Calculated properties

Q: What does r2SCAN give for rhombohedral MoTiNa2O6 [R3]?
A: The net spin moment is 0.00 μB/atom.

Task: estimate the G₀W₀@r2SCAN result for cubic RuTiTe [F-43m] (start: r²SCAN).
Answer: smallest vertical quasi-particle gap at the G₀W₀ level with an r²SCAN reference 1.52 eV and difference between the direct and fundamental band gaps (G0W0 from r2SCAN) 0.31 eV

Q: What does vdW-DF-cx give for SrCaCu2O4 [I4/mmm]?
A: The ρ_calc is 5.36 g/cc, the E_compound − E_competing phases is 24 meV/atom and the density of states at the Fermi level is 0.17 per eV per atom.

Q: What does G₀W₀@r2SCAN (with r2SCAN's spin-orbit coupling added) give for Na6ZnO4 [P63mc]?
A: The calculated lowest direct G₀W₀ quasiparticle gap including SOC is 4.17 eV and the smallest vertical gap minus band gap by single-shot GW including spin-orbit effects is 0.00 eV.

Q: What does PBEsol give for Ti4AlPN2 [P-6m2]?
A: The enthalpy of formation is -1.42 eV/atom.

Q: What does r2SCAN+rVV10 give for tetragonal PbF4 [I4/mmm]?
A: The net spin moment is 0.00 μB/atom.

Task: estimate the PBE result for ReGa3 [P63/m].
Answer: net spin moment 0.00 μB/atom

When SnSO4 (Pnma) is measured, the volume is 13.87 Å³/atom (diffraction).
Q: What does r2SCAN+rVV10 give for SnSO4 [P21/m]?
A: The V/N is 14.5 Å³/atom.

Task: estimate the r2SCAN+rVV10 result for orthorhombic Pb4O3I2 [C222].
Answer: net spin moment 0.00 μB/atom

When OsP4 (P-1) is measured, the band gap is 0.6 eV (h, triclinic, powder, 450 to 500 K, thermal gap, twice the resistivity activation energy, resistivity vs temperature).
Q: What does HSE06 give for β-OsP4?
A: The E_g^HSE06 is 1.99 eV.

Q: What does DD-RSH-CAM with spin-orbit coupling give for trigonal BaTl2Te2 [P-3m1]?
A: The calculated bandgap is 1.91 eV.

Task: estimate the PBE result for cubic PbSc3N [Pm-3m].
Answer: enthalpy of formation -1.04 eV/atom

Q: What does r2SCAN give for tetragonal ZnLaBO4 [I-4]?
A: The net spin moment is 0.00 μB/atom.

Task: estimate the HSE06 result for monoclinic Hg2Ge2O5 [C2].
Answer: calculated bandgap 4.00 eV

Task: estimate the HSE06 result for monoclinic CuCsF4 [C2/c].
Answer: calculated E_g (direct) 3.31 eV

Task: estimate the r2SCAN result for KSnH3 [R3m].
Answer: V/N 20.8 Å³/atom

Task: estimate the r2SCAN result for orthorhombic AuYbSi [Imm2].
Answer: r2SCAN electron-phonon resistivity at room temperature in the lowest-resistivity direction 19.88 μΩ cm

Task: estimate the PBE result for rock-salt SnSb [Fm-3m].
Answer: enthalpy of formation 0.00 eV/atom

In the lab, Li2SiF6 (hexagonal, P321) shows a density of 2.8 g/cm³.
Q: What does r2SCAN give for Li2SiF6 [P-3m1]?
A: The ρ_calc is 2.01 g/cc, the E_compound − E_competing phases is 100 meV/atom and the cohesive energy per atom is 4.74 eV/atom.

Q: What does r2SCAN+rVV10 give for hexagonal TaBaTe3 [P63/mmc]?
A: The net spin moment is 0.00 μB/atom.

Q: What does r2SCAN give for rhombohedral BiTl3As2 [R3m]?
A: The ρ_calc is 9.33 g/cc, the E_compound − E_competing phases is 56 meV/atom, the cohesive energy per atom is 2.35 eV/atom and the density of states at the Fermi level is 0.41 per eV per atom.

Q: What does r2SCAN give for orthorhombic LuLiO2 [Pnma]?
A: The net spin moment is 0.00 μB/atom.

Q: What does r2SCAN with independent particles and HSE06's gap, where absorption reaches 1 per μm give for monoclinic TaMg2N3 [C2/m] (remark: by direct transitions alone, 1.08 eV above the indirect gap)?
A: The photon energy at which the absorption coefficient reaches 1 μm⁻¹ is 3.23 eV.

Q: What does r2SCAN+rVV10 give for orthorhombic SnZrO3 [Pnma]?
A: The V/N is 14.3 Å³/atom.

Q: What does HSE06 give for Tl2PtBr4 [P4/mmm]?
A: The calculated bandgap is 1.98 eV.

Q: What does HSE06 give for Li3BiZn2O6 [C2/m]?
A: The calculated bandgap is 3.28 eV.

Task: estimate the r2SCAN's bands fitted to HSE06's (with spin-orbit coupling) result for cubic NbAg3S4 [P-43m] (temperature: 600, bands: hse06, doping: 21).
Answer: band gap E_g used in the calculation (HSE06 including spin–orbit interaction, overlap counted as negative) 2.53 eV

Q: What does r2SCAN give for Zr3Sn [Pm-3m]?
A: The electron-phonon resistivity at 300 K is 60.4 μΩ cm.

Q: What does r2SCAN+rVV10 give for Rb2AgRhI6 [I4/m] (no spin)?
A: The V/N is 35.6 Å³/atom.

Q: What does r2SCAN give for rhombohedral Nb3K4SbO12 [R3m]?
A: The ρ_calc is 4.87 g/cc, the E_compound − E_competing phases is 6 meV/atom and the cohesive energy per atom is 5.49 eV/atom.

Q: What does r2SCAN+rVV10 give for CsScTe2 [P63/mmc]?
A: The ε(0) is 13.5.

Task: estimate the r2SCAN+rVV10 result for tetragonal NaBCl4 [I-42m].
Answer: V/N 22.3 Å³/atom